DFT results

crystal & symmetry & system & measured & theory & result \\
\hline
BaHfSe3 & Cmcm & (001) surface, 7.8 Å film & - & HISS & computed smallest direct gap 2.302 eV \\
RbNdO$_{2}$ & R-3m, #166 & - & a = 3.638, c = 19.58 Å (diffraction) & PBEsol & lattice constant a 3.581 Å; lattice constant c 19.37 Å; density 6.059 g/cm³; mean distance to the nearest neighbour 2.509 Å; shortest distance between two atoms 2.370 Å \\